Compound; Space group; Case; Method; Remark; Result; lab value
C54 titanium digermanide; Fddd, orthorhombic; (100) slab, 3.7 Å thick film; DFT (PBEsol); -; "mean NN distance 2.522 angstrom; slab thickness d between the centres of the outermost atoms 2.396 angstrom; separation of the closest pair of atoms 2.447 angstrom"; -
orthorhombic TaNbN2; Imm2, orthorhombic; (100) slab, 8.8 Å thick film; DFT (PBEsol); -; "mean NN distance 2.140 angstrom; slab thickness d between the centres of the outermost atoms 7.177 angstrom; separation of the closest pair of atoms 2.038 angstrom"; -
trigonal Ti4S4TeSe3; P3m1, trigonal; -; DFT (LDA); -; DOS near E_F (about ±0.4 eV) 0.337 states/eV per atom; -
LaScAs2O8; I-4m2; -; DFT (LDA); doubtful; hole effective mass (harmonic mean over directions) 1.692 m₀; -
trigonal In5GaPAs5; P3m1, trigonal; As-site Ge (site 2 of 5), 1-in-15 replacement; SevenNet-0 (machine-learned potential); -; substitutional energy 0.7 eV; -
GeSiN2O; Cc; F substituting for O, 1 in 6; SevenNet-l3i5 (machine-learned potential); -; substitutional energy 0.8 eV; -
rhombohedral KO3Br; R3m, rhombohedral; -; DFT (PBEsol); -; V/N 17 Å³ per atom; volume = 16.95 Å³/atom (diffraction)
In2PBr; Pmn21; -; PET-OMat-S+D3(BJ) (machine-learned potential); -; V/N 29 Å³ per atom; -
copper (Cu); -; (111) thin film, around 10 angstroms thick, outermost copper swapped out for nickel; DFT (PBE); -; DOS near E_F (about ±0.2 eV) 0.974 states/eV per atom; -
monoclinic In5GaSe6; Cm, monoclinic; -; r²SCAN+D3(BJ); -; V/N 29 Å³ per atom; -
rhombohedral Ag3AuS2; R32, rhombohedral; (0001) slab, 5.5 Å thick film; DFT (LDA); -; "mean NN distance 2.281 angstrom; slab thickness d between the centres of the outermost atoms 4.624 angstrom; separation of the closest pair of atoms 2.208 angstrom"; -
rhombohedral CoNiSi4; R-3m, rhombohedral; (11-20) slab, 7.5 Å thick film; DFT (LDA); doubtful: it includes the strain energy of another functional's geometry; surface energy 1.9 J/m²; -
rhombohedral TiHfCN; R3m, rhombohedral; neutral N-site vacancy, 28-site supercell, all Δμ = 0 relative to the elemental phases; PET-OMAD-S (machine-learned potential); -; formation energy E_f 3.5 eV; -
Au3MgZn2; P-3m1; -; DFT (LDA); doubtful: it includes the strain energy of another functional's geometry; formation energy -0.4 eV/atom; -
CsNa2BO3; -; (100) thin film, around 9 angstroms thick, outermost oxygen swapped out for selenium; DFT (PBE); -; E_vac − E_VBM 3.3 eV; -
GaBP2; R3m; (11-20) surface, 3.5 Å film; DFT (r2SCAN); -; E_vac − E_CBM 4.1 eV; -
monoclinic Zr2TiSi3O12; P2, monoclinic; -; DFT (r2SCAN); doubtful: it includes the strain energy of another functional's geometry; formation energy referenced to the P2 phases of TiSiO4 and ZrSiO4 -19.52 meV/atom; -
trigonal Cs2AgGaCl6; P-3m1, trigonal; (11-20) slab, 7.4 Å thick film; DFT (PBE); -; E_vac − E_CBM 3.1 eV; -
cubic FeIn2O4; Fd-3m, cubic; -; SevenNet-0 (machine-learned potential); -; "longitudinal acoustic velocity (polycrystalline average) 5.404 km/s; isotropic aggregate V_S 2.547 km/s; elastic Debye temperature θ_D 358.8 K"; -
KInTe2; I4/mcm; neutral In vacancy, 32-atom cell, from the pure elements; PET-OMat-S (machine-learned potential); -; formation energy E_f 3.4 eV; -
monoclinic W3S4Se2; Cm, monoclinic; -; PBE+D3(BJ); -; hole effective mass (harmonic mean over directions) 0.685 m₀; -
orthorhombic In4GaP5; Imm2, orthorhombic; (100) slab, 8.2 Å thick film; DFT (r2SCAN); doubtful: it includes the strain energy of another functional's geometry; surface energy 0.7 J/m²; -
cubic Si4Ge3C; P-43m, cubic; -; GFN1-xTB (tight binding); -; V/N 19 Å³ per atom; -
6H-cadmium iodide; P-3m1, trigonal; two-dimensional structure, 1 layer thick; DFT (LDA); -; energy of cleavage 0.1 J/m²; -
triclinic Na4MgZnSi2O8; P1, triclinic; -; MACE-MPA-0 (machine-learned potential); -; formation energy -2.4 eV/atom; -
tetragonal GdYN2; P4/mmm, tetragonal; (110) slab, 7.3 Å thick film; PET-OMat-S (machine-learned potential); -; surface energy 0.9 J/m²; -
trigonal TiMo3CN3; P3m1, trigonal; -; PET-OMAD-S (machine-learned potential); -; "elastic stiffness coefficient c44 172.4 GPa; Voigt-Reuss-Hill Poisson ratio ν_VRH 0.255"; -
trigonal MgCd2Te3; P3m1, trigonal; -; DFT (PBE); -; "lattice constant a 4.659 angstrom; lattice parameter c 11.38 angstrom"; -
orthorhombic Zn3CdSSeTe2; Pmm2, orthorhombic; -; MACE-MPA-0 (machine-learned potential); -; "isotropic aggregate V_S 1.968 km/s; elastic Debye temperature θ_D 217.8 K"; -
cerussite (lead carbonate); Pnma, orthorhombic; (010) slab, 5.2 Å thick film; SCAN; -; E_vac − E_CBM 2.9 eV; -
monoclinic AlGa5As6; Cm, monoclinic; neutral F interstitial, 36-site supercell, all Δμ = 0 relative to the elemental phases; DFT (PBE); -; formation energy E_f -2.1 eV; -
body-centered tetragonal indium; -; (101) slab, 8.3 Å thick film; DFT (PBE); -; "mean NN distance 3.295 angstrom; slab thickness d between the centres of the outermost atoms 5.496 angstrom"; -